DFT results

According to r2SCAN meta-GGA, CdGaPS in R3m has a κL along a at 300 K (BTE, r2SCAN) of 20.64 W/(m·K), a lattice thermal conductivity along the b axis at 300 K (BTE, r2SCAN) of 20.64 W/(m·K), a κph ∥ c (300 K, BTE, r2SCAN) of 15.91 W/(m·K), a κ-weighted median phonon MFP (r2SCAN, BTE, 300 K) of 124.7 nm, a κL (avg., isotopically pure, 300 K, r2SCAN-BTE) of 20.10 W/(m·K) and a proportion of heat-carrying phonon scattering due to four-phonon interactions in an r2SCAN BTE calculation at 300 K of 16.0 %. At the r2SCAN meta-GGA level, Pr4GaGe3 in Pmm2 shows an energy width of the hyperbolic regime of 0.04 eV, a metric chroma (C*) of 1, a L* of 72, an a* (+ red, − green) of -1, a b* value of -1 and a minimum plasma energy over polarizations of 1.66 eV. According to Boltzmann equation in r²SCAN, MgAl2GeN4 in I-42m has an off-diagonal fraction κOD/κL at 300 K (BTE, r2SCAN) of 0.18 %, an anisotropy factor κ_lat(max)/κ_lat(min) at T = 300 K from the BTE with the r2SCAN meta-GGA of 1.04, a 300 K lattice thermal conductivity (LTC) in the lowest-κ direction from r2SCAN Boltzmann transport calculations of 90.03 W/(m·K), a mean fractional phonon linewidth at T = 300 K from r²SCAN Boltzmann transport calculations of 0.25 % and a directionally averaged lattice contribution to the thermal conductivity at 300 K (DFT, r2SCAN) of 92.4 W/(m·K). At the r2SCAN meta-GGA level, Ba2PdSn6 in Amm2 shows a B0 of 43 GPa. In experiments on PbS (Fm-3m), the electronic permittivity is 17.2. According to r²SCAN with independent particles and HSE06's gap, galena (lead monosulfide) in Fm-3m (gap: HSE06, wavelength: 248, thickness: 500) has a spread of the absorption onset energy E_onset between polarisations of 0.00 eV, an α(248 nm) of 143.98 per μm, a maximum theoretical power conversion efficiency (PCE) of a solar absorber layer 500 nm thick of 25.0 % and an ion-clamped dielectric constant within the independent-particle approximation (IPA) of 13.25. According to Boltzmann equation in r²SCAN, lithium aluminum ditelluride in I-42d has an off-diagonal fraction κOD/κL at 300 K (BTE, r2SCAN) of 1.00 %, an anisotropy factor κ_lat(max)/κ_lat(min) at T = 300 K from the BTE with the r2SCAN meta-GGA of 1.35, a 300 K lattice thermal conductivity (LTC) in the lowest-κ direction from r2SCAN Boltzmann transport calculations of 6.38 W/(m·K), a mean fractional phonon linewidth at T = 300 K from r²SCAN Boltzmann transport calculations of 1.10 % and a directionally averaged lattice contribution to the thermal conductivity at 300 K (DFT, r2SCAN) of 7.1 W/(m·K). According to Boltzmann equation in the hybrid HSE06, dipotassium trisulfide in Cmc21 has a ratio of coherences' conductivity κC to total lattice thermal conductivity at 300 K (Boltzmann equation, HSE06) of 27.67 %, a highest-to-lowest directional ratio of lattice thermal conductivity κl at 300 K obtained by solving the BTE with HSE06 of 1.24, a lowest directional lattice thermal conductivity at 300 K from the Boltzmann transport equation with HSE06 of 0.59 W/(m·K), a mean relative phonon linewidth at 300 K (BTE, HSE06) of 6.70 % and an average lattice thermal conductivity at 300 K (HSE06) of 0.674 W/(m·K). At the r2SCAN meta-GGA level, LaNiOs in Imma (remark: the magnetic order is undecided) shows a total magnetic moment per atom of 0.03 μB/atom. According to r2SCAN meta-GGA, YGaTeO6 in P-31c has a cell volume per atom of 12.2 Å³ per atom. According to r²SCAN+rVV10, a (1 0 0)-oriented surface of CsBi3Se5 in Pnma has a surface energy of 0.29 J/m². In the lab, Cu2ZnSnSe4 (I-4) shows a thermal conductivity of 3.2 W/(m K). According to Boltzmann equation in r²SCAN, kesterite copper zinc tin selenide (remark: without scattering by electrons) has an anisotropy factor κ_lat(max)/κ_lat(min) at T = 300 K from the BTE with the r2SCAN meta-GGA of 1.05, a 300 K lattice thermal conductivity (LTC) in the lowest-κ direction from r2SCAN Boltzmann transport calculations of 7.14 W/(m·K), a directionally averaged lattice thermal conductivity κL at 300 K from the r2SCAN phonon BTE of 7.25 W/(m·K) and a direction-averaged κL (r2SCAN, 300 K, 20 nm grains) of 1.56 W/(m·K). According to r²SCAN+rVV10, Mo3Al2GeSi3 in I4mm has a G of 129 GPa and an E of 317 GPa. At the Boltzmann equation in r²SCAN+U level, KV(HPO4)(PO4) in Pc (remark: without scattering by spins) shows a lattice thermal conductivity anisotropy κ_max/κ_min at 300 K (r2SCAN+U, BTE) of 1.93, a lowest directional κL at 300 K (r2SCAN+U, phonon BTE) of 0.77 W/(m·K) and a r2SCAN+U direction-averaged lattice thermal conductivity κL at 300 K of 1.06 W/(m·K). According to Meep, on r²SCAN, FePt2 in I4/mmm has an extinction ratio of the wire-grid polariser at a wavelength of 193 nm of 15.9 dB and a wire-grid transmittance T at λ = 193 nm of 26 %. At the r²SCAN+U level, SnVO4 in I41md (remark: without LO-TO splitting) shows a top zone-centre optical mode of 796 cm-1. According to the Bethe-Salpeter equation for an X-ray absorption spectrum (on r²SCAN's bands), Al4C2SeS in P3m1 has a X-ray absorption cross section at the first maximum of the carbon K edge from the Bethe–Salpeter equation of 2.50 Mb.